Cd2SSe (Pmc21, No. 26) was studied in HSE06@PBE, where its theoretical E_gap equals 1.66 eV.
Zr10Al6O (P-31m, No. 162) (-3.6% (11-20) biaxial strain, out-of-plane dimension fixed) was studied in DFT (PBE), where its theoretical E_gap equals 0.00 eV.
SnSiO4 (Cmmm) (-1% biaxial strain in the (001) plane) was studied in r2SCANh, where its theoretical E_gap equals 4.00 eV.
W2MoS4Se2 (P3m1, No. 156) (-2% uniaxial strain parallel to [0001]) was studied in PBE+D3(BJ), where its theoretical E_gap equals 0.60 eV.
InGa2AlO6 (R3, No. 146) was studied in GW (G0W0@PBE), where its theoretical E_gap equals 4.03 eV.
Within PBE0, Ga3P2As (I-4m2, No. 119) (at the lattice parameters of In3P2As) is found to have a theoretical E_gap of 0.54 eV.
TlAlPAs (R3m, No. 160) was studied in HSE06@PBE, where its theoretical E_gap equals 0.78 eV.
Within r2SCAN meta-GGA, perovskite KMgF3 (Pm-3m) is found to have a theoretical E_gap of 8.29 eV.
Within HSE06@PBE, Ge2N2O (Cmc21, No. 36) (+2.4% uniaxial strain parallel to [001]) is found to have a theoretical E_gap of 3.81 eV.
Within r2SCAN meta-GGA, Fe5Co4Pt (P4/mmm) is found to have a theoretical E_gap of 0.00 eV.
Cu2InGaO4 (P-3m1) (on the lattice of Cu2InAlO4) was studied in r2SCAN meta-GGA, where its theoretical E_gap equals 0.93 eV.
In2CuSn (Fm-3m) was studied in DFT (PBEsol), where its theoretical E_gap equals 0.00 eV.
Within revPBE, PdNiGeSi (Pmn21, No. 31) (+1% isotropic strain within the (100) plane) is found to have a theoretical E_gap of 0.00 eV.
A two-dimensional crystal of ZnGeBr6 (at the lattice parameters of CdGeBr6) was studied in r2SCAN meta-GGA, where its theoretical E_gap equals 1.86 eV.
Experimentally, unstrained BN (zincblende, F-43m) has a band gap of 6.2 eV (298 K). BN (boron nitride) (F-43m, No. 216) (-1.2% uniaxial strain parallel to [110]) was studied in HSE06 hybrid DFT, where its theoretical E_gap equals 5.81 eV.
FeCoPt2 (Cmmm, No. 65) was studied in rSCAN, where its theoretical E_gap equals 0.00 eV.
Measurements on Si0.5Ge0.5 (alloy, amorphous) find an optical gap of 1.43 eV (film, hydrogenated a-Si,Ge:H, about 50 at.% Ge, magnetron sputtered, Tauc plot). Within GW (G0W0@PBE), SiGe (P3m1, No. 156) (remark: doubtful: the step to a band edge, which was taken from another method's bands, may not hold here) is found to have a theoretical E_gap of 0.58 eV.
As measured, WS2 (P63/mmc) at ambient pressure has a band gap of 1.4 eV (bulk, indirect). WS2 (P63/mmc) (at 3 GPa) was studied in GFN1-xTB (tight binding), where its theoretical E_gap equals 1.67 eV.
Within TPSS, Li2NbBiO6 (R3, No. 146) (+2.4% isotropic strain within the (0001) plane) is found to have a theoretical E_gap of 0.21 eV.
A two-dimensional crystal of Ge2P2Te was studied in r2SCAN+D3(BJ), where its theoretical E_gap equals 0.00 eV.
In experiments on SrO (Fm-3m), the band gap is 5.8 eV. Within GW (G0W0@PBE), zinc blende strontium oxide is found to have a theoretical E_gap of 3.95 eV.
Experimentally, SrTiO3 (Pm-3m) has a band gap of 3.2 eV (bulk). cubic strontium titanate (Pm-3m, No. 221) was studied in PBE+D2, where its theoretical E_gap equals 1.87 eV.
Within DFT (PBE), In4Ga2P3As3 (Cm, No. 8) (-1.5% (001) biaxial strain, out-of-plane dimension fixed) (remark: doubtful: the gap is so narrow that the bands may be crossed or inverted) is found to have a theoretical E_gap of 0.12 eV.
In experiments on CdZn3O4 (alloy, P63mc), the band gap is 2.46 eV (film, near-band-edge luminescence). Within DFT (PBE), CdZn3O4 (Amm2, No. 38) is found to have a theoretical E_gap of 0.22 eV.